Computed values

Task: estimate the HSE06 result for Ga4AsPSb2 (I-4).
Answer: frequency of the lowest Γ-point optical mode (negative values denote imaginary frequencies) 71.89 1/cm

Q: What does MACE-MPA-0 (machine-learned potential) give for CuHg2GaTeS3 (P1)?
A: The frequency of the lowest Γ-point optical mode (negative values denote imaginary frequencies) is 27.33 1/cm.

Q: What does r²SCAN give for Co3PtN (Pm-3m) ((001) biaxial strain, ε = -2%)?
A: The atomic volume is 10.6 Å³/atom.

Q: What does HSEsol give for NbPt3 (P4/mmm)?
A: The density of states within about 0.2 eV of the Fermi energy is 0.543 states/eV per atom and the average Fermi velocity is 7.778 10⁵ m/s.

Task: estimate the LDA result for Mg5TiAl2 (C222).
Answer: density of states within about 0.4 eV of the Fermi energy 0.711 states/eV per atom and largest single-site spin moment (m_max) 0.000 Bohr magnetons

Task: estimate the PBEsol result for ScPd5As (P4/mmm).
Answer: elastic tensor component C33 251.3 GPa, elastic tensor component C44 73.94 GPa, polycrystalline Poisson's ratio ν (Hill average) 0.326, longitudinal wave speed cL in a polycrystal 5.120 km s⁻¹, speed of sound (shear waves, polycrystal) 2.600 km s⁻¹ and Debye temperature from elastic wave velocities 346.8 K

Q: What does HLE17 give for CsRbHgGeSe4 (I-4)?
A: The direction-averaged hole mass mh (harmonic mean) is 1.487 m0.

Q: What does HSE06 give for Ta2Co (I4/mcm)?
A: The atomic volume is 15.2 Å³/atom.
In the lab, Ta2Co (I4/mcm) shows a volume of 15.49 Å³/atom (diffraction).

Task: estimate the BLYP result for α-TiPt (+4.5% axial strain in the [001] direction).
Answer: frequency of the lowest Γ-point optical mode (negative values denote imaginary frequencies) 40.48 1/cm

Task: estimate the EAM (force field) result for PtNi7 (Fm-3m).
Answer: atomic volume 11.1 Å³/atom

Q: What does TASK give for MgAl2TiO6 (R3)?
A: The calculated bandgap energy is 4.41 eV.

Q: What does HSE06 give for Sr2Ag4Ga2SnSi (C2)?
A: The density of states within about 0.4 eV of the Fermi energy is 0.339 states/eV per atom.

Q: What does PBEsol give for Sr5Te3SSe (Cm)?
A: The atomic volume is 32.8 Å³/atom.

Q: What does HSE06 give for CoSnCl5F (P1)?
A: The calculated bandgap energy is 3.41 eV.

Q: What does AM05 give for Li2YInSeS3 (Pm)?
A: The atomic volume is 19.9 Å³/atom.

Q: What does HSE06 give for Ba2OsBiO6 (R-3) (+1.5% axial strain in the [1-100] direction) (remark: not the ground state)?
A: The total magnetic moment per atom is 0.30 μB/atom.